Computed values

formula  space group  system  experimental value  theory  remark  E_form [eV/atom]
HfPtSe2Te2  P3m1  -  -  rev-vdW-DF2  -  -0.70
tin(II) bromide  P-3m1  -  SnBr2 (Pnma): formation enthalpy = -63.6 kcal/mol (single crystal, 298 K)  LDA  doubtful: it includes the strain energy of another functional's geometry  -1.00
Ti8ZnC4  I4/m  -  -  r²SCAN  -  -0.73
Rh2Al3  P-3m1  -  -  PBEsol  -  -0.82
Rb2Al2As2O  C2/m  -  -  LDA  -  -1.32
SrRu2GeAs  Fmm2  chemically ordered, Fmm2  -  LDA  doubtful: it includes the strain energy of another functional's geometry  -0.59
CaMg5As4  P-3m1  -  -  BLYP  -  -0.91
CsCl-type scandium phosphide  -  -  ScP (Fm-3m): formation enthalpy = -343 kJ/mol (298 K, Knudsen effusion at 1767-2209 K)  r²SCAN  -  -1.04
YIn4  P2_1/m  -  -  HSE06  doubtful: it includes the strain energy of another functional's geometry  -0.35
Rb2PdHg2Cl8  C2/m  -  -  SevenNet-l3i5 (machine-learned potential)  -  -1.08
HfMoZr2Si4  Pmmm  -  -  r²SCAN  -  -0.36
AgLiIn2Te4  I-4  -  -  r²SCAN  -  -0.58
In6N3PAs2  P3m1  -  -  SG4  doubtful: it includes the strain energy of another functional's geometry  0.15
NaHg2InS4  Cm  -  -  PBEsol  -  -0.48
CePt2Zn3  P6/mmm  -  -  r²SCAN  -  -0.73
TiV2Ge2  P4/mbm  -  -  r²SCAN  -  -0.43
Mg4PdPt2  R-3m  -  -  MACE-MPA-0 (machine-learned potential)  -  -0.75
Ga8As7Sb  I-42m  -  -  PBEsol+D3(BJ)  doubtful: it includes the strain energy of another functional's geometry  -0.23
La3Cu4Ga4  I-43m  -  -  LDA  doubtful: it includes the strain energy of another functional's geometry  -0.39
Co2B3  P6_3/mmc  -  -  RPA@r2SCAN  -  0.01
Zr3Co2Cu  Cmmm  -  -  PBEsol  -  -0.25
Sr2Pd4As3Pb  P-4m2  -  -  optB88-vdW  doubtful: it includes the strain energy of another functional's geometry  -0.70
Hg4S3Te  Pm  -  -  vdW-DF3-opt2  -  -0.13
In3AlAs2Sb2  Pmm2  -  -  N12  -  -0.09
Sc3Au2Zn2In2  Cm  -  -  HSE06  -  -0.58
Sc2In  I4/mmm  -  -  RPA@r2SCAN  -  -0.34
CoCu3Al4  P4/mmm  -  -  r²SCAN  -  -0.31
Cu3InSnBi  R3  -  -  PBEsol  -  0.17
Sc6AlGaO  P4/nmm  -  -  r²SCAN  -  -1.02
Np2Rh2Zn  P4/mbm  -  -  PBEsol  -  -0.03
AuAlSnSe4  I-4  -  -  LDA  -  -0.39
NiAgMn3  Cm  -  -  LDA  doubtful: it includes the strain energy of another functional's geometry  0.54